Simulation summary

[r2SCAN meta-GGA] monoclinic MnCu5 (#12): net magnetization = 0.69 μB per atom
[GGA-PBEsol] B1 lutetium monotelluride: K0 = 74 GPa
[r2SCAN meta-GGA] tetragonal ordered Sr0.8Ca0.2O (#87), neutral Ca monovacancy (V_Ca): M_tot(with vacancy) − M_tot(pristine) = 1.78 μB
[r2SCAN meta-GGA] orthorhombic K3Au4 (#63): atomic volume = 28.9 Å³ per atom
[GGA-PBEsol] tetragonal Mo5Si3 (I4/mcm): modulus of rigidity = 130 GPa, modulus of elasticity = 335 GPa [observed: shear modulus = 126 GPa (single crystal, average of single-crystal elastic constants), Young's modulus = 323 GPa]
[r2SCAN+rVV10] tetragonal Sc3Ni2Ir (#123), (102) facet, no spin: surface energy per unit area = 2.03 J m⁻²
[HSE06 hybrid DFT] SrThN2 (R-3m): calculated VBM–CBM gap = 1.90 eV
[r2SCAN+rVV10] BiAuS2 (P21/m): volumetric mass density = 6.91 g/cm^3, energy relative to the most stable decomposition products = 87 meV per atom, E_coh per atom = 3.35 eV atom⁻¹
[r2SCAN meta-GGA] triclinic Ag5Al4 (#2): atomic volume = 16.4 Å³ per atom
[r2SCAN meta-GGA] cubic Zr26IrP27 (#225): atomic volume = 18.4 Å³ per atom
[r2SCAN meta-GGA] trigonal BaMg2Bi2 (#164): E_form = -0.80 eV atom⁻¹
[r2SCAN meta-GGA] tetragonal Bi2FeO6 (#136), (101) facet: surface energy per unit area = 0.69 J m⁻²